DFT results

Crystal	Symmetry	System	measured	Theory	Remark	Result
TiIrO3	R3c	-	-	PBEsol	-	average DOS within approximately ±0.2 eV of the Fermi level 0.751 states/eV per atom; spin polarisation near the Fermi level 35.49 %; maximum local spin moment 0.421 μ_B
NbGeO4	Cmmm	+2% biaxial strain in the (001) plane, other dimensions held	-	r2SCAN	-	average DOS within approximately ±0.2 eV of the Fermi level 0.248 states/eV per atom; average in-plane stress (tensile positive) 10.53 GPa
rhombohedral CoAgBi6	R-3	-	-	r2SCAN	-	average DOS within approximately ±0.2 eV of the Fermi level 0.668 states/eV per atom; C11 54.69 GPa; C12 78.00 GPa; C13 42.84 GPa; C33 65.33 GPa; C44 19.18 GPa
RhPd3	Pmmm	-	-	vdW-DF-cx	doubtful	average DOS within approximately ±0.2 eV of the Fermi level 1.911 states/eV per atom; maximum local spin moment 0.354 μ_B
Mn3N2	I4/mmm	-	ordered moment 3.4 μB (for Mn, 11 K, neutron powder diffraction)	PBEsol	-	average DOS within approximately ±0.2 eV of the Fermi level 0.708 states/eV per atom; spin polarisation near the Fermi level -32.50 %; maximum local spin moment 2.719 μ_B
orthorhombic MoSe3	Cmcm	-	-	r2SCAN+rVV10	-	average DOS within approximately ±0.2 eV of the Fermi level 0.469 states/eV per atom
monoclinic IrNi3Ge2Si2	Pm	-	-	rSCAN	-	average DOS within approximately ±0.2 eV of the Fermi level 0.269 states/eV per atom
orthorhombic NiCu3	Pmm2	lattice parameters set to AuCu3 values	-	PBEsol	-	average DOS within approximately ±0.2 eV of the Fermi level 0.639 states/eV per atom; ⟨vF⟩ 4.015 10⁵ m/s
Nb3Mo3GaGe	R3	on the lattice of Nb3Mo3SnGe	-	r2SCAN+rVV10	-	average DOS within approximately ±0.2 eV of the Fermi level 0.597 states/eV per atom
tetragonal Au2PBi	I-42d	lattice parameters set to In2PBi values	-	PBEsol	-	average DOS within approximately ±0.2 eV of the Fermi level 0.780 states/eV per atom
trigonal Pt2PdSe6	P-31m	-	-	rVV10	-	average DOS within approximately ±0.2 eV of the Fermi level 0.283 states/eV per atom
orthorhombic Nb4Al	Fmmm	+1.5% uniaxial deformation along [001]	-	SCAN+rVV10	-	average DOS within approximately ±0.2 eV of the Fermi level 0.934 states/eV per atom